* ZrRuCoAl [No. 216]: PBEsol N(E) within ~0.2 eV of E_F 0.160 states/eV per atom, average Fermi velocity 3.446 10⁵ m/s, isotropic shear modulus μ (Hill approximation) 97.71 GPa, VRH Young's modulus 251.3 GPa, elastic constant C11 334.1 GPa, elastic constant C12 126.2 GPa
* MgMoN2 [P63/mmc], +1.5% biaxial strain in the (0001) plane: PBEsol electron effective mass m* 0.57 mₑ
* diiron silicide [No. 164], +1.6% uniaxial strain along [0001]: LDA+SOC net magnetic moment μ 0.64 μB/atom
* NaCrSe2 [No. 164], at 1.5 GPa: WC net magnetic moment μ 0.75 μB/atom; vs observed: NaCrSe2 (R-3m) at ambient pressure: saturation moment per atom = 0.75 μB (single crystal, in a saturating field, 2 K, SQUID magnetometry)
* elemental iron [No. 225], +1.2% shear strain between [001] and [110]: PBEsol+SOC N(E) within ~0.2 eV of E_F 1.632 states/eV per atom, highest spin magnetic moment among all atomic sites 0.406 Bohr magnetons, maximum absolute m_orb over all atomic sites 0.010 Bohr magnetons; vs observed: unstrained Fe (fcc, Fm-3m): ordered moment = 0.7 μB (for Fe, metastable fcc phase)
* ordered Ti0.75Zr0.25Ru [No. 12]: MACE-MPA-0 (machine-learned potential) ΔH_f -0.69 eV/atom
* C5H8BrIN2OSe [P-1]: rVV10 ΔH_f -0.31 eV/atom
* ScSbSe3 [No. 11]: r²SCAN+D3(BJ) cell volume per atom 26.2 Å3/atom
* alpha-elemental nitrogen [No. 205]: HSE06+D3 calculated bandgap energy 9.58 eV; vs observed: N2 (Pa-3): optical gap = 8.5 eV (film, 6 K, VUV absorption)
* ordered GeS0.25Se0.5Te0.25 [No. 123]: HSE06 (remark: doubtful: it includes the strain energy of another functional's geometry) ΔH_f -0.08 eV/atom
* KBaHgSb [No. 215]: PBEsol harmonic average of the effective mass of holes over crystal directions 0.310 mₑ
* W2S3 [No. 11], +0.5% biaxial strain in the (001) plane: r2SCAN maximum distance from W to its first-shell neighbors 2.823 Å, ε_⊥ (normal to the (001) plane) -0.328 %
* Fe5B2Si [No. 140], +2.4% uniaxial strain along [100], other dimensions held: MACE-MPA-0 (machine-learned potential) ΔE vs. the undeformed cell 5.332 meV/atom, σ (uniaxial, tension positive) 7.190 GPa
* MgCuO2 [No. 67]: r2SCAN cell volume per atom 9.3 Å3/atom
* MnPdP [P-62m], spins 120° order: AM05 net magnetic moment μ 0.00 μB/atom
* SrPdZnAs2 [I-4m2]: r2SCAN ΔH_f -0.73 eV/atom
* TiMoInC [No. 186]: PBEsol cell volume per atom 14.3 Å3/atom
* Mg4ZnSSe4 [P1], -2% uniaxial strain along [001]: DD-RSH-CAM calculated E_g^dir 4.075 eV
* NbMoSe4 [No. 38]: rVV10 N(E) within ~0.4 eV of E_F 0.439 states/eV per atom, relative energy vs. Pmmn ordering 2.075 meV/atom
* Hg2CdTe3 [No. 139]: r2SCAN cell volume per atom 28.3 Å3/atom
* Zr4MoGa [No. 124]: HSE06 (remark: without LO-TO splitting) highest optical phonon frequency at Γ 230 cm-1
* InNbP2O8 [No. 12]: r2SCAN ΔH_f -2.41 eV/atom
* ordered In0.75Ga0.25Sb [No. 123]: r2SCAN cell volume per atom 27.2 Å3/atom
* Cu3AlTe4 [I-42m], +2% uniaxial strain along [001]: BEEF-vdW N(E) within ~0.2 eV of E_F 0.611 states/eV per atom